BLYP predicts that BaCa3Te4 (Cmmm) has a bulk modulus B0 of 37 GPa. MACE-MPA-0 (machine-learned potential) gives Cr3Au7 (C2/m) (remark: not the ground state) a G_Hill of 29.82 GPa, a modulus of elasticity (Hill average) of 82.90 GPa, a Poisson's ratio (Voigt–Reuss–Hill average) of 0.390, a polycrystalline longitudinal sound velocity of 3.373 km/s, a vt (polycrystal) of 1.431 km/s and a Debye temperature ΘD from the average sound velocity of 185.5 K. PBEsol predicts that V2CrCu (P4/mmm) has a C13 of 194.9 GPa, a C33 of 267.8 GPa, a C44 of 101.5 GPa, a Poisson's ratio (Voigt–Reuss–Hill average) of 0.356, a polycrystalline longitudinal sound velocity of 6.416 km/s and a vt (polycrystal) of 3.035 km/s. PBEsol gives NbW4Mo2 (Cm) (+3% biaxial strain in the (001) plane, other dimensions held) a DOS within ~0.2 eV of EF of 0.429 states/eV per atom, a total energy per atom referenced to zero strain of 54.00 meV/atom and an avg. in-plane stress (+ = tension) of 17.24 GPa. PET-MAD-S 1.6 (machine-learned potential) predicts that Mg3PtGa3Ge2 (P-62m) has a volume per atom of 17.7 Å3/atom. rev-vdW-DF2 predicts that RePt3S8 (C2/m) has a DOS within ~0.4 eV of EF of 0.382 states/eV per atom. HSE06 predicts that W2Ru5 (R-3m) (-1.2% biaxial strain in the (0001) plane) has a volume per atom of 13.8 Å3/atom. PET-OMat-S (machine-learned potential) predicts that TiZrCN (P4mm) has a G_Hill of 159.9 GPa, a modulus of elasticity (Hill average) of 390.4 GPa, a C11 of 447.7 GPa, a C12 of 144.6 GPa, a C13 of 113.3 GPa and a C33 of 458.0 GPa. In experiments on TiZrCN (alloy, Fm-3m), the Young's modulus is 430 GPa (sound velocity). r2SCAN+D4 gives C8H8N18O8 (P-1) a harmonic mean of the directional hole effective masses of 5.009 m0. r2SCAN+D3(BJ)+SOC gives Sc4BiSe3 (I4/mmm) a DOS within ~0.2 eV of EF of 0.516 states/eV per atom. GFN1-xTB (tight binding) predicts that β-Si3N4 has an electron effective mass of 1.26 m0. As measured, Si3N4 (amorphous) has an electron mass of 0.5 m_e (film, approximate value). evGW0@PBEsol gives Na6Si2O7 (P2/c) a computed minimum direct band gap of 6.482 eV.